DFT results

| Formula | Space group | Case | Method | Remark | Result | observed |
|---|---|---|---|---|---|---|
| ordered Hf0.5Ti1.5C | P-3m1, #164 | F interstitial defect | r2SCAN meta-GGA | - | binding energy (BE) of one additional F atom 4.23 eV; V(host + one F atom) − V(host) 3.8 Å3; ΔM_tot of the cell on adding one F atom 1.47 μ_B | - |
| Sr5La6Nb4O24 | C2/c | (010) surface | r2SCAN meta-GGA | - | γ_surf 1.6 J/m² | - |
| AgO6TaW | Ima2, #46 | - | HSE06 hybrid DFT | - | theoretical energy gap 3.8 eV | - |
| CdCu2GeS2Se2 | C2, #5 | antisite Cu on the Cd sublattice | r2SCAN, against HSE06's band edges | - | acceptor ionization energy ΔEA from the valence band edge 0.06 eV; depth ΔE of the deepest defect level from the closer of Ec and Ev 0.06 eV | - |
| Ba3Nb2O7 | I4/mmm | (001) surface | RPBE | - | H adsorption energy (RPBE) 0.01 eV | - |
| N4NiTi6 | I4/mmm, #139 | - | r2SCAN meta-GGA | - | rigidity modulus 129 GPa; Young's modulus E 326 GPa | - |
| α-NaFeO2-type HfN2Sr | - | - | r2SCAN+rVV10 | - | magnetic moment per atom 0.0 μ_B/atom | - |
| AgRhS2 | P21/m, #11 | neutral S vacancy | r2SCAN meta-GGA | - | total magnetic moment difference (cell with one vacancy minus perfect cell) 0.00 μ_B | - |
| dittmarite-type KMnPO4·H2O | - | - | r2SCAN+U | - | density ρ 2.99 g/cm³; energy above the convex hull of competing phases -7 meV per atom | - |
| Hf5Ge2Si2 | Pnma | - | r2SCAN meta-GGA | - | density ρ 11.12 g/cm³; energy above the convex hull of competing phases -10 meV per atom; E_coh per atom 6.25 eV per atom; density of states at the Fermi energy 0.40 per eV per atom | - |
| MgHgSe2 | Pmn21 | - | r2SCAN meta-GGA | - | volume per atom 28 Å³/atom | - |
| Hf5N2Zr2 | C2/m, #12 | - | DFT (PBEsol) | - | volume per atom 18 Å³/atom | - |
| monoclinic Cu2GeS3 | Cc | (010) surface | r2SCAN meta-GGA | - | r2SCAN molecular adsorption energy of CH4 -0.08 eV | - |
| Ga4GeMg2 | I4/mmm, #139 | - | r2SCAN+rVV10 | - | magnetic moment per atom 0.0 μ_B/atom | - |
| beta-I2Zr | - | - | r2SCAN+rVV10 | - | volume per atom 32 Å³/atom | volume 31.73 Å³/atom (diffraction) |
| AsCu3Te4 | I-42m, #121 | C interstitial defect | r2SCAN+rVV10 | with the framework broken | binding energy (BE) of one additional C atom -3.40 eV | - |
| La4Bi2O | I4/mmm | - | r2SCAN+rVV10 | - | bulk modulus 65 GPa | - |
| Fe2P-type Ni2P | - | - | r2SCAN+rVV10 | - | volume per atom 11 Å³/atom | volume 11.17 Å³/atom (diffraction) |
| L10 PdAg | P4/mmm | (001) surface | r2SCAN meta-GGA | - | γ_surf 1.4 J/m² | - |
| ThGeO4 | I41/a | (112) surface | r2SCAN meta-GGA | - | γ_surf 1.2 J/m² | - |
| B2 AlY(1 1 0) slab | - | - | r2SCAN meta-GGA | - | γ_surf 1.1 J/m² | - |
| AsSiTe3 | R-3, #148 | - | HSE06 hybrid DFT | - | theoretical smallest direct band-gap energy Eg,dir 1.15 eV; theoretical SOC-corrected band gap 0.89 eV | - |
| GeSb2O5 | Cmc21 | - | HSE06 hybrid DFT | - | theoretical smallest direct band-gap energy Eg,dir 3.64 eV; theoretical SOC-corrected band gap 3.63 eV; density ρ 5.57 g/cm³; energy above the convex hull of competing phases 64 meV per atom | - |
| beta-GeSe2 | P21/c, #14 | neutral Se vacancy, Se-rich | r2SCAN+rVV10 | - | formation enthalpy 1.3 eV | - |
| Ag2CuSbSe4 | I-42m | (213) surface | r2SCAN+rVV10 | - | γ_surf 0.4 J/m² | - |
| zinc-blende MgS | - | neutral S vacancy | r2SCAN meta-GGA | - | total magnetic moment difference (cell with one vacancy minus perfect cell) 0.00 μ_B | - |
| CaLa2Ni6 | P-3m1 | - | r2SCAN meta-GGA | - | magnetic moment per atom 0.0 μ_B/atom | - |
| ordered ZnTe0.2Se0.8(1 0 0) slab | I-4m2, #119 | - | r2SCAN+rVV10 | - | γ_surf 0.5 J/m² | - |
| Ba2HfLi2S5 | C2/m, #12 | - | r2SCAN meta-GGA | - | high-frequency dielectric constant ε∞ (r2SCAN) 5.18 | - |
| ZnIn2GeN4 | I-42m | - | r2SCAN meta-GGA | - | formation energy from the elements -0.2 eV per atom | - |
| O4PbSn | P2/c, #13 | - | HSE06 hybrid DFT | - | theoretical smallest direct band-gap energy Eg,dir 1.38 eV; theoretical SOC-corrected band gap 1.40 eV | - |
| GeK2MgTe4 | I-42m, #121 | - | QSGW with the vertex | - | bandgap Eg (QSGW + vertex) 1.81 eV; vertex-corrected QSGW direct band gap 1.94 eV | - |